## rhombohedral Zr4NbN5 (space group R-3m, No. 166)
SevenNet-l3i5 (machine-learned potential) results
enthalpy of formation: -1.6 eV per atom

## orthorhombic cadmium germanium diarsenide (CdGeAs2) (space group Aem2, No. 39)
r2SCAN results
remark: doubtful: it includes the strain energy of another functional's geometry
enthalpy of formation: -0.1 eV per atom
experimental value: CdGeAs2 (I-42d): formation enthalpy -64.8 kJ/mol, or -0.168 eV/atom

## rhombohedral Sn2Zr2CGe3 (space group R3m, No. 160)
PBEsol results
enthalpy of formation: 0.3 eV per atom

## cubic magnesium monoxide (MgO) (space group Fm-3m, No. 225)
PBEsol results
enthalpy of formation: -2.8 eV per atom
experimental value: formation enthalpy -600 kJ/mol (powder, tabulated experimental enthalpy)

## AlScInN3 (space group Imm2)
PBE results
remark: doubtful: it includes the strain energy of another functional's geometry
enthalpy of formation: -0.8 eV per atom

## rhombohedral ordered Si0.1Ge0.9 (space group R3m, No. 160)
WC results
enthalpy of formation: 0.0 eV per atom

## Hf3WO8 (space group Pmmm)
r2SCAN results
remark: doubtful: it includes the strain energy of another functional's geometry
enthalpy of formation: -3.2 eV per atom

## monoclinic ordered AlAs0.6Sb0.4 (space group C2, No. 5)
PBE results
enthalpy of formation: -0.3 eV per atom